Calculated properties

Formula	Space group	measured	Functional	Volume [Å^3/atom]
monoclinic rubidium dihydrogen phosphate	#14	volume = 13.69 Å³/atom (diffraction)	r2SCAN	13.3
orthorhombic Ca2RuIrGe2	#72	-	r2SCAN	20.4
orthorhombic CeEuAl3O7	#35	-	r²SCAN+U	13.4
monoclinic Tl3TbBi2S6	#12	-	r²SCAN+rVV10	26.5
trigonal CsFe(SO4)2	#164	-	r²SCAN+U	16.4
orthorhombic Y3ScCSb2	#71	-	r2SCAN	24.2
InTa3S6	P63/mcm	-	r2SCAN	23.0
tetragonal Ca2MgIr3Ge4	#115	-	r2SCAN	18.6